Calculated properties

[r²SCAN] Ba3Bi4O12 (Im-3m): bulk modulus = 122 GPa
[r²SCAN with independent particles and HSE06's gap, where absorption reaches 1 per μm] La2MgTiO6 (P21/c): photon energy at which absorption reaches 1 per μm = 5.15 eV
[r²SCAN] lutetium zinc gallium oxide LuZn3GaO6 (#160): shear modulus = 57 GPa, Young's modulus = 153 GPa
[HSE06] stannite-type copper magnesium tin selenide, wavelength: 248: refractive index at 248 nm on HSE06's bands = 2.82, birefringence at 248 nm on HSE06's bands = 0.085
[DD-r²SCANH] Na2Ca2Si5O13 (P-1): excess of the least direct gap over the band gap by DD-r2SCANH = 0.00 eV
[r²SCAN] L10 FePt (P4/mmm): largest atomic moment = 3.29 μB, magnetisation = 1.49 T, size of the spin polarisation at Fermi level = 56 %, lead of parallel spins over the best other order = 24 meV per magnetic atom [measured: ordered moment = 2.8 μB (for Fe, by neutron diffraction, on a bulk sample), net moment = 1.7 μB/atom]
[r²SCAN] COSc2 (#166): net magnetic moment = 0.00 μB per atom
[r²SCAN] PSi2Sr5 (#140): bulk modulus = 37 GPa